{"formula": "chalcopyrite CuAlSe2", "xc": "HSE06", "calculated minimum direct band gap [eV]": 2.28, "expt.": "band gap = 2.67 eV (295 K)"}
{"formula": "triclinic Li3 O5 Sr1 Ta1", "sg": "P-1, No. 2", "xc": "r2SCAN", "volumetric mass density [g/cm3]": 4.84, "atomisation energy per atom [eV/atom]": 5.58}
{"formula": "La2PtSe4", "sg": "I-42d", "xc": "PBEsol", "V/N [Å³ per atom]": 29}
{"formula": "monoclinic Rb1 Sb1 Te2", "sg": "C2/c, No. 15", "xc": "r2SCAN+rVV10", "formation energy [eV/atom]": -0.6}
{"formula": "NdN", "sg": "P63mc", "xc": "PBE", "remark": "4f levels left out", "calculated band gap [eV]": 1.9}
{"formula": "orthorhombic Au1 Cu1 Pt2 S3", "sg": "Imma, No. 74", "xc": "r2SCAN+rVV10", "formation energy [eV/atom]": -0.3}
{"formula": "ZnMoTeO6", "sg": "P21212", "xc": "PBE", "formation energy [eV/atom]": -1.5}
{"formula": "orthorhombic As4 Mg1 Mn5", "sg": "Aea2, No. 41", "xc": "r2SCAN", "formation energy [eV/atom]": -0.5}
{"formula": "cubic Al4 Ca1 Np1", "sg": "F-43m, No. 216", "xc": "r2SCAN", "shear modulus μ [GPa]": 49.6, "Young modulus [GPa]": 120}
{"formula": "tetragonal As2 Fe1 Li2 Na1", "sg": "I-42d, No. 122", "xc": "r2SCAN", "magnetic moment per atom [μB/atom]": 0.0}
{"formula": "triclinic Al1 Br5 Sb2 Se2", "sg": "P-1, No. 2", "xc": "r2SCAN+D4", "V/N [Å³ per atom]": 33}
{"formula": "RuPdP", "sg": "F-43m", "xc": "r2SCAN", "shear modulus μ [GPa]": 88, "Young modulus [GPa]": 234}